Computed values

Calculations on HgTe (mercury telluride) (F$\bar{4}$3m) with DFT-LDA yield a compression modulus of 47 GPa. As measured, HgTe (F-43m) has a bulk modulus of 42.3 GPa.